DFT results

Q: What does DFT (r2SCAN) give for FeGaLa₃S₇ (#173)?
A: The atomic volume is 22.9 A^3/atom.
In the lab, FeGaLa3S7 (P63) shows a volume of 22.52 Å³/atom (173 K, diffraction).

Task: estimate the r2SCAN+rVV10 result for the (110) surface of Cu2HgGeTe3S (Cm) (ending in Te over Cu and, on the other side, ending in Hg over Te).
Answer: averaged surface energy E_surf 0.54 J/m2 and average tensile surface stress (τ11 + τ22)/2 0.8 N/m

Q: What does hybrid DFT (HSE06) give for a MoO₆Sr₃(001) slab (#14) (top layer O, then O and SrMo, from the bulk band edges)?
A: The CBM depth below vacuum is 2.56 eV.

Task: estimate the hybrid DFT (HSE06) result for C substituting for O next to Ge substituting for In (CO–GeIn) in bixbyite In₂O₃ (#206) (remark: the host may rearrange around C_O–Ge_In(+5); C_O–Ge_In(+5) may not be converged).
Answer: (5+/3+) defect level above the top of the valence band 1.55 eV and (5+/3+) defect level below the bottom of the conduction band 1.05 eV

Task: estimate the hybrid DFT (HSE06) result for Ca substituting for Hf next to W substituting for Hf (CaHf–WHf) in baddeleyite-type HfO₂ (remark: the host may rearrange around Ca_Hf–W_Hf(+3); the host may rearrange around Ca_Hf(0)).
Answer: binding energy Eb (Ca_Hf⁰ + W_Hf²⁺ + h⁺ → (Ca_Hf-W_Hf)³⁺, positive if bound) 0.38 eV

Task: estimate the r2SCAN+rVV10 result for PdSe₄Ti (#10).
Answer: out-of-plane distance between a layer's outermost nuclei 3.04 Å, d_interlayer (bulk) 5.87 Å and nearest atom-pair distance across the interlayer gap 3.54 Å

Q: What does DFT (r2SCAN) give for a neutral Ge-site vacancy (VGe) in Cu₂Ge₂Nd (#139) (Ge-rich)?
A: The E_f is 2.14 eV.

Task: estimate the r2SCAN+rVV10 result for a CdCl₅Cs₃(100) slab (#140) (top layer CsCl₂, then CsCdCl, from the bulk band edges).
Answer: CBM depth below vacuum 1.93 eV